Computed values

At the RPBE level, HgZnSeTe in P3m1 shows a volume per atom of 31.3 Å3/atom.

According to MS2, rhombohedral elemental antimony (under 1.5 GPa pressure) (remark: doubtful) has a density of electronic states g(E) within roughly 0.2 eV on either side of the Fermi level of 0.147 states/eV per atom.

At the TPSS level, Cd4SeTe3 in R3m shows a calculated bandgap of 0.55 eV.

At the GW (G0W0 from PBE) level, YAlO₃ (yttrium monoaluminate) in R32 (+2% (0001) biaxial strain) shows a calculated smallest valence-to-conduction band gap at the same k-point of 5.596 eV.

At the PET-OMat-S (machine-learned potential) level, Magnéli phase V₅O₉ (+2.4% (001) biaxial strain) shows an energy relative to the unstrained structure of 12.11 meV atom⁻¹ and an average in-plane normal stress (+ tensile, − compressive) of 7.310 GPa.

At the HSE06@PBE level, Al₂B₂N₃As in P-6m2 shows a calculated smallest valence-to-conduction band gap at the same k-point of 0.933 eV.

At the PBE level, wurtzite AlN in P63mc (-2.4% biaxial strain in the (10-10) plane) shows a volume per atom of 10.3 Å3/atom. Experiment gives unstrained AlN (P63mc) a volume of 10.43 Å³/atom (diffraction).

At the SevenNet-l3i5 (machine-learned potential) level, HfTiMo₂Si₈ in Pm (+1.6% (100) biaxial strain) shows an energy relative to the unstrained structure of 3.124 meV atom⁻¹ and an average in-plane normal stress (+ tensile, − compressive) of 2.099 GPa.

According to PBE, InAlO3 in R3c has a softest optical mode frequency at q = 0 (negative if unstable) of 133.6 1/cm.

At the revPBE level, w-BN in P63mc (+1.2% uniaxial strain along [1-100]) shows a volume per atom of 6.1 Å3/atom. In experiments on unstrained BN (F-43m), the volume is 5.91 Å³/atom (diffraction).

According to PBEsol, GeSi₂ in P-3m1 (+3.6% (0001) biaxial strain) has a unit cell dimension a of 4.034 Å, a lattice constant c of 9.391 Å, a mass per unit volume of 3.232 g cm⁻³, a mean NN distance of 2.384 Å, a shortest center-to-vertex distance in the Si coordination polyhedron of 2.352 Å and a largest Si–ligand distance in the first coordination shell of 2.448 Å.

According to rev-vdW-DF2, GeSiCSn in P3m1 has a formation energy of 0.49 eV/atom.

At the rev-vdW-DF2 level, Ta₂Mo₂SeTe₇ in P3m1 shows a volume per atom of 25.5 Å3/atom.

According to PBE, ReNb3S4Se4 in P3m1 (remark: doubtful: it includes the strain energy of another functional's geometry) has a formation energy of -0.75 eV/atom.

According to r²SCAN, half-Heusler YPdBi in F-43m (remark: without LO-TO splitting) has a highest optical phonon frequency at Γ of 160 1/cm.

According to PBEsol, purple plague (gold dialuminide) in Fm-3m (using the AuGa₂ cell parameters) has a density of electronic states g(E) within roughly 0.2 eV on either side of the Fermi level of 0.308 states/eV per atom, a Fermi velocity averaged over the Fermi surface of 10.96 10⁵ m/s, a shear modulus (VRH average) of 40.03 GPa, an aggregate Young's modulus Y (VRH) of 105.2 GPa, a C11 of 131.2 GPa and a C12 of 75.23 GPa.

At the PBE+D4 level, ZnS (zinc monosulfide) in P6₃/mmc (remark: doubtful: it includes the strain energy of another functional's geometry) shows a formation energy of -0.66 eV/atom. Experimentally, ZnS (zincblende, F-43m) has a formation enthalpy of -206 kJ/mol (298.15 K).

According to PBE, GeO2 in Pa-3 has a volume per atom of 9.0 Å3/atom. When GeO2 (P42/mnm) is measured, the volume is 9.21 Å³/atom (diffraction).

According to PBEsol, BiFeO₃ (bismuth iron oxide) in P4mm (using the BiRuO₃ cell parameters) has a density of electronic states g(E) within roughly 0.2 eV on either side of the Fermi level of 0.595 states/eV per atom, a spin polarization around the Fermi energy of -56.65 % and a largest atomic spin magnetic moment of 3.009 μB. Experiment gives unstrained BiFeO3 (R3c) an ordered moment of 3.75 μB (for Fe).

According to HSE06@PBE, willemite-II Si3N4 in I-43d has a calculated smallest valence-to-conduction band gap at the same k-point of 5.676 eV. As measured, Si3N4 (c (cubic), Fd-3m) has a band gap of 4.8 eV.

According to PBE, body-centered cubic elemental gallium in Im-3m (remark: doubtful) has a mass per unit volume of 6.022 g cm⁻³. When Ga (complex, Cmce) is measured, the density is 5.91 g/cm³ (298 K).

At the LDA level, Re₃Pd₅ in Pmm2 shows a density of electronic states g(E) within roughly 0.2 eV on either side of the Fermi level of 0.783 states/eV per atom.

According to PBEsol, MgCdZnO₃ in P3m1 (-2% (0001) biaxial strain) has a me* of 0.20 m_e.

According to SCC-DFTB (tight binding), hexagonal diamond Si in P63/mmc (+4.5% biaxial strain in the (0001) plane, other dimensions held) has a hole conductivity effective mass (directional harmonic mean) of 0.095 m_e, an energy relative to the unstrained structure of 58.01 meV atom⁻¹ and an average in-plane normal stress (+ tensile, − compressive) of 9.282 GPa. In experiments on unstrained Si (phase not stated), the hole mass is 0.16 m_e (lowest hole mass).